With DFT-r2SCAN, we obtain for In6GaP5As2 in I4mm a volume per atom of 21.2 A^3/atom.
Calculations on W4Se7Te in Cm (+1.2% biaxial strain in the (100) plane) with GFN1-xTB (tight binding) yield a volume per atom of 19.3 A^3/atom.
Calculations on delafossite AgTaN2 in R-3m with PET-OMat-S (machine-learned potential) yield a volume per atom of 13.7 A^3/atom.
With DFT-PBE, we obtain for trigonal strontium titanium silicide SrTi₂Si₂ in P3̄m1, no. 164 a volume per atom of 24.0 A^3/atom.
Calculations on monoclinic ordered TiSi₀.₅Ge₀.₅ in C2/m, no. 12 (ε_biax = -3.6% in the (010) plane) with DFT-PBE yield a volume per atom of 14.9 A^3/atom.
In the lab, Ta2PdS6 (C2/m) shows a volume of 19.25 Å³/atom (diffraction). Calculations on monoclinic tantalum palladium sulfide Ta₂PdS₆ in C2/m, no. 12 with PBE+D3(BJ) yield a volume per atom of 18.7 A^3/atom.
With DFT-PBE, we obtain for Y2ScInN4 in I4/mmm (-2% biaxial strain in the (110) plane) a volume per atom of 13.2 A^3/atom.
With DFT-PBE, we obtain for trigonal ordered Mg₀.₂₅Cd₀.₂₅Zn₀.₅O in P3m1, no. 156 a volume per atom of 13.4 A^3/atom.